Calculated properties

- CNNbTa in P4/mmm, -2.4% biaxial strain in the (100) plane: DFT (r2SCAN) theoretical band gap 0.00 eV
- In3GaTe2Se2, sheet, +2% uniaxial strain in its plane, at right angles to a shortest lattice vector: DFT-LDA theoretical minimum direct band gap 1.151 eV
- CrMg₂O₈S in Amm2: CHGNet 0.3.0 (machine-learned potential) G_VRH 31.40 GPa, aggregate Young's modulus Y (VRH) 77.75 GPa, VRH Poisson's ratio 0.238, speed of sound (longitudinal, polycrystalline) 5.508 km/s, transverse acoustic velocity vT in polycrystalline form 3.229 km/s, θD from the mean sound velocity 465.8 K
- ordered Y₃Sc₀.₅Al₀.₅N₄ in P2/m: DFT (PBEsol) average volume per atom 13.2 A^3/atom
- ordered Ga₀.₇₅Al₀.₂₅As in Amm2, at 4 GPa: GFN1-xTB (tight binding) frequency of the lowest Γ-point optical mode (negative values denote imaginary frequencies) 34.74 cm^-1
- zirconium tetrachloride in P2/c, at 3 GPa: GLLB-SC (remark: doubtful) mh* (harmonic average over directions) 1.425 m0
- hexagonal gadolinium chloride, +2% uniaxial strain along [0001]: DFT-LDA net magnetic moment μ 1.75 μB per atom [observed: unstrained GdCl3 (P63/m): saturation moment per atom = 1.75 μB]
- Cd₂Ga₂O₅ in P3̄m1: rev-vdW-DF2 density ρ 6.905 g/cm3, average distance from each atom to its closest neighbor 2.133 Å, lattice parameter along the a axis 3.119 Å, c-axis length 12.68 Å, average of the 6 shortest interatomic distances from the Cd site 2.332 Å
- aluminum nitride, -0.75% uniaxial strain along [11-20]: DFT (PBE) frequency of the lowest Γ-point optical mode (negative values denote imaginary frequencies) 235.0 cm^-1, average electronic part of the relative permittivity 4.536 [observed: unstrained AlN (P63mc): electronic permittivity = 4.6]
- HfMg₄Sr in P6̄m2: SevenNet-l3i5 (machine-learned potential) formation energy 0.15 eV atom⁻¹
- Hf₂O₆Zr in P3̄m1: TPSS (remark: doubtful: it includes the strain energy of another functional's geometry) formation energy -3.52 eV atom⁻¹
- pyrochlore lutetium titanate: DFT (PBEsol) average electronic part of the relative permittivity 6.125, polarization-averaged long-wavelength refractive index 2.475, refractive index difference ne − no 0.000
- Pd3Ni3GeSi2 in P-6: DFT (PBE) lattice parameter along the a axis 6.227 Å, c-axis length 3.516 Å, density ρ 8.776 g/cm3, average distance from each atom to its closest neighbor 2.398 Å
- AgTh₂ in I4/mcm: DFT (PBEsol) (remark: without LO-TO splitting) maximum zone-center phonon frequency (no LO-TO splitting) 163 cm^-1
- SnSiGe2 in P3m1, +2.4% uniaxial strain along [11-20]: DFT (r2SCAN) (remark: doubtful: the gap is so narrow that the bands may be crossed or inverted) theoretical minimum direct band gap 0.093 eV
- Cu₂FeGeS₄ in I4̄2m: DFT (PBEsol) average volume per atom 17.8 A^3/atom [observed: volume = 18.63 Å³/atom (diffraction)]
- AlCoCsF₆ in Imma: PBE+U net magnetic moment μ 0.33 μB per atom
- ordered Si₀.₅Ge₀.₅ in R3̄m: DFT-LDA G_VRH 61.58 GPa, aggregate Young's modulus Y (VRH) 148.9 GPa, elastic stiffness coefficient c11 175.6 GPa, elastic stiffness coefficient c12 45.43 GPa, elastic stiffness coefficient c13 35.59 GPa
- AlInMgO₄ in R3m: PBEsol+D3(BJ) mh* (harmonic average over directions) 2.566 m0
- Mn2GaAlIn2 in P4mm: MACE-MPA-0 (machine-learned potential) (remark: not the ground state) average volume per atom 18.0 A^3/atom
- SrRuO3 in Imma, +3% shear strain between [010] and [100]: PET-OMat-S (machine-learned potential) strain energy Es 0.403 meV per atom, stress in shear 0.114 GPa
- hafnium nitride in P6₃/mmc: PET-OMat-S (machine-learned potential) formation energy -1.77 eV atom⁻¹ [observed: HfN (B1, Fm-3m): formation enthalpy = -88.2 kcal/mol (298 K)]
- zinc silicon nitride in R3m: DFT-LDA frequency of the lowest Γ-point optical mode (negative values denote imaginary frequencies) 162.8 cm^-1
- TaWCo6 in P-6m2, -1.2% biaxial strain in the (11-20) plane: EAM (force field) average volume per atom 12.3 A^3/atom